Within r2SCAN+D3(BJ), ReWS3Te in P3m1, no. 156 is found to have a density of states within about 0.2 eV of the Fermi level of 0.382 states/eV per atom. Au2CdSiSe2Te2 in Fmm2 was studied in PET-MAD-S 1.6+D3(BJ) (machine-learned potential), where its formation energy equals -0.2 eV per atom. W3SnSe4Te4 in Pmm2 was studied in rev-vdW-DF2, where its density of states within about 0.4 eV of the Fermi level equals 0.291 states/eV per atom. TiCaO3 in R-3, no. 148 was studied in SOGGA, where its volume equals 12 Å³ per atom. Measurements on TiCaO3 (Pnma) find a volume of 11.18 Å³/atom (diffraction). rock-salt ZrN in Fm-3m was studied in LAK, where its density of states within about 0.2 eV of the Fermi level equals 0.334 states/eV per atom and its mean Fermi velocity equals 10.21 10⁵ m/s. Within N12, Ga5P3Sb2 in R3m, no. 160 (under uniaxial strain of +1.6% in the [11-20] direction) is found to have an energy relative to the unstrained cell of 1.550 meV/atom and a uniaxial stress, positive in tension of 1.560 GPa. ZnPdRhLi in F-43m, no. 216 was studied in PBEsol, where its elastic constant C44 equals 79.59 GPa, its Poisson's ratio (Hill average) equals 0.330, its longitudinal speed of sound in a polycrystal equals 4.880 km/s, its transverse speed of sound in a polycrystal equals 2.460 km/s and its elastic Debye temperature equals 350.2 K. CuKCl2 in I-42d, no. 122 (+0.75% (001) biaxial strain) was studied in MS1, where its volume equals 25 Å³ per atom.